When unstrained NaH (B1, Fm-3m) is measured, the refractive index is 1.47 (at 589 nm). When B1 NaH (+1% biaxial strain parallel to (001), zero out-of-plane strain) is calculated with AM05, the mean clamped-ion dielectric constant is 3.212, the n<sub>avg</sub> (long-wavelength limit, mean over directions) is 1.792 and the optical anisotropy Δn (n<sub>e</sub> − n<sub>o</sub>) is -0.006. We ran DFT-PBEsol on FeAl<sub>2</sub>O<sub>4</sub> spinel (under biaxial strain of +0.75% in the (001) plane) and found that its largest local magnetic moment (spin contribution) is 3.454 μ_B, its strain energy per atom is 0.678 meV/atom and its direction-averaged in-plane stress σ<sub>ip</sub> (positive for tension) is 1.711 GPa. Experiment gives ScB12 (Fm-3m) a volume of 7.80 Å³/atom (diffraction). We ran DFT-PBEsol on ScB<sub>12</sub> [Fm-3m, No. 225] and found that its atomic volume is 7.7 Å³ per atom. When TaNb<sub>6</sub>N<sub>7</sub> [R-3, No. 148] (at 6 GPa) is calculated with DFT-r2SCAN, the D(E) averaged from about 0.4 eV below to about 0.4 eV above E<sub>F</sub> is 0.392 states/eV per atom. When VFeP<sub>2</sub>S<sub>6</sub> [C2, No. 5] (+2% biaxial strain parallel to (001), zero out-of-plane strain) is calculated with rVV10, the net magnetic moment μ is 0.10 μB/atom. When Pd is calculated with DFT-r2SCAN, the D(E) averaged from about 0.2 eV below to about 0.2 eV above E<sub>F</sub> is 2.060 states/eV per atom and the Fermi velocity averaged over the Fermi surface is 2.913 10⁵ m/s. We ran RPBE on L10 PtPd and found that its D(E) averaged from about 0.2 eV below to about 0.2 eV above E<sub>F</sub> is 1.975 states/eV per atom and its Fermi velocity averaged over the Fermi surface is 3.076 10⁵ m/s. When SnGePbSiO<sub>8</sub> [Imm2, No. 44] is calculated with DFT-PBEsol, the conduction-band effective mass is 0.17 mₑ. We ran DFT-PBEsol on LuGaO3 [P63cm] and found that its computed E<sub>g</sub> is 2.75 eV. When ordered W<sub>0.5</sub>Mo<sub>0.5</sub>S<sub>2</sub> [R3m, No. 160] (under biaxial strain of +1.2% in the (0001) plane) is calculated with PBE+D3(BJ), the perpendicular strain ε<sub>⊥</sub> along the (0001) normal is -0.624 %. We ran DFT-PBE on cubic perovskite GeTiO<sub>3</sub> (remark: doubtful) and found that its direction-averaged hole mass m<sub>h</sub> (harmonic mean) is 1.513 mₑ. When NiPd [R-3m, No. 166] is calculated with DFT (LDA) (remark: doubtful: the k-mesh, or the interpolation on it, may be too coarse), the relative energy vs. the P4/mmm polymorph is 36.78 meV/atom. We ran DFT-PBE on Nb<sub>2</sub>CSi [Pmmn, No. 59] (at 6 GPa) and found that its D(E) averaged from about 0.2 eV below to about 0.2 eV above E<sub>F</sub> is 0.580 states/eV per atom. When ordered GaP<sub>0.25</sub>As<sub>0.75</sub> [Pmm2, No. 25] is calculated with DFT-PBEsol, the lattice parameter a is 3.966 Å, the b lattice parameter is 7.933 Å, the lattice parameter c is 5.591 Å, the ρ is 5.047 g/cm³ and the ⟨d<sub>NN</sub>⟩ is 2.405 Å. When an ultrathin sheet of InS (-0.5% equibiaxial in-plane strain) is calculated with PW91, the computed direct band gap is 2.160 eV. We ran MACE-MPA-0 (machine-learned potential) on Ni<sub>2</sub>PdSn [F-43m, No. 216] (remark: without LO-TO splitting) and found that its highest Γ-point phonon frequency is 187 cm⁻¹. We ran DFT-PBE on Al<sub>2</sub>Cu<sub>3</sub> [R-3m, No. 166] (in the unit cell of Co<sub>2</sub>Cu<sub>3</sub>) and found that its D(E) averaged from about 0.2 eV below to about 0.2 eV above E<sub>F</sub> is 0.274 states/eV per atom. We ran GW (G0W0@PBE) on SnGeS4 [P2/m] and found that its computed direct band gap is 1.671 eV. In experiments on InP (F-43m), the volume is 25.27 Å³/atom (diffraction). When InP is calculated with DFT-PBEsol, the atomic volume is 25.3 Å³ per atom. We ran MACE-MPA-0 (machine-learned potential) on TeMoO<sub>6</sub> [P4mm, No. 99] and found that its min. optical phonon freq. at Γ (imag. as negative) is -98.75 cm⁻¹. We ran DFT-r2SCAN on ordered Si<sub>1.5</sub>Ge<sub>0.5</sub>C [Cc, No. 9] (under biaxial strain of -1.2% in the (001) plane) and found that its d<sub>max</sub> from Si to its first coordination shell is 1.998 Å and its perpendicular strain ε<sub>⊥</sub> along the (001) normal is 0.287 %. We ran DFT-PBE on Sc2InAlN4 [P2/m] (+0.75% uniaxial strain along [001]) and found that its conduction-band effective mass is 0.53 mₑ. When Ni2GeSi [P21/m] is calculated with SevenNet-0 (machine-learned potential), the atomic volume is 12.9 Å³ per atom. We ran DFT-PBE on TaWB2 [R-3m] and found that its formation energy is -0.43 eV atom⁻¹.